We ran r2SCAN+D3(BJ) on Sr3Ca5 [I4/mmm, tetragonal] and found that its volume is 46.9 Å³/atom. When La2Pt3AuSnSi3 [P1, triclinic] is calculated with PET-OMat-S (machine-learned potential), the volume is 20.5 Å³/atom. We ran r2SCAN+D3(BJ) on NbMo3Se8 [Pmm2, orthorhombic] and found that its volume is 20.8 Å³/atom. When antimonselite (antimony triselenide) is calculated with optB88-vdW, the volume is 29.3 Å³/atom. As measured, Sb2Se3 (Pnma) has a volume of 27.09 Å³/atom (diffraction). We ran PET-OMAD-S (machine-learned potential) on Ga2PAs [Cm] and found that its volume is 21.4 Å³/atom. We ran PET-OMat-S (machine-learned potential) on zirconium diphosphide [Pnma, orthorhombic] and found that its volume is 16.8 Å³/atom. Measurements on it find a volume of 16.69 Å³/atom (diffraction). We ran PET-MAD-S 1.6 (machine-learned potential) on zinc-blende gallium antimonide and found that its volume is 28.9 Å³/atom. When D0a Cu3Al is calculated with PBE, the volume is 12.5 Å³/atom.